{"compound": "trigonal Te", "space_group": "#154", "system": "+3.6% uniaxial deformation along [0001]", "method": "SevenNet-l3i5+D3(BJ) (machine-learned potential)", "remark": "doubtful: it relaxed to a cell whose proportions differ from the given one's by over 8%", "volume [Å³/atom]": 31.1, "observed": "unstrained Te (P3121): volume 33.94 Å³/atom (diffraction)"}
{"compound": "SrTiO3", "space_group": "P4mm", "method": "r²SCAN", "volume [Å³/atom]": 11.9, "observed": "SrTiO3 (Pm-3m): volume 11.85 Å³/atom (diffraction)"}
{"compound": "monoclinic LiYO2", "system": "-2.4% uniaxial deformation along [010]", "method": "PET-OMAD-S (machine-learned potential)", "volume [Å³/atom]": 12.7, "observed": "unstrained LiYO2 (P21/c): volume 12.87 Å³/atom (diffraction)"}
{"compound": "Fe3Ni4Hg", "space_group": "#47", "method": "PET-OMat-S (machine-learned potential)", "volume [Å³/atom]": 12.4}
{"compound": "AgCu2Sn", "space_group": "#187", "system": "-0.8% (0001) biaxial strain", "method": "PET-OMAD-S (machine-learned potential)", "volume [Å³/atom]": 17.2}
{"compound": "Ga2SeS", "space_group": "#187", "method": "DFT-LDA", "volume [Å³/atom]": 22.2}
{"compound": "Ga4SbAs2P", "space_group": "P-42m", "system": "+2% biaxial strain in the (001) plane", "method": "GGA-PBE", "volume [Å³/atom]": 25.1}
{"compound": "Mg2PdZn", "space_group": "#123", "system": "+1% uniaxial deformation along [001]", "method": "GGA-PBE", "volume [Å³/atom]": 17.1}
{"compound": "GaSn", "space_group": "#166", "method": "SevenNet-0 (machine-learned potential)", "remark": "doubtful: it relaxed to a cell whose proportions differ from the given one's by over 8%", "volume [Å³/atom]": 24.3}
{"compound": "MoCoSi4", "space_group": "R-3m", "system": "at 1.5 GPa", "method": "r²SCAN", "volume [Å³/atom]": 14.0}
{"compound": "Mg14CdSb", "space_group": "P-6m2", "method": "r²SCAN", "volume [Å³/atom]": 22.2}
{"compound": "AgSb3", "space_group": "#221", "method": "MACE-MPA-0 (machine-learned potential)", "volume [Å³/atom]": 25.4}
{"compound": "Si4CGe3", "space_group": "Amm2", "method": "PET-OMat-S (machine-learned potential)", "volume [Å³/atom]": 18.6}
{"compound": "MgGa2GeN4", "space_group": "#25", "system": "+1% (001) biaxial strain", "method": "GGA-PBEsol", "volume [Å³/atom]": 11.7}
{"compound": "pyrochlore La2Ti2O7", "system": "+3% (001) biaxial strain", "method": "GGA-PBE", "volume [Å³/atom]": 13.5, "observed": "unstrained La2Ti2O7 (P21): volume 12.65 Å³/atom (diffraction)"}
{"compound": "Pb2ZrSnO6", "space_group": "#99", "system": "-0.5% (110) biaxial strain", "method": "GGA-PBEsol", "volume [Å³/atom]": 14.0}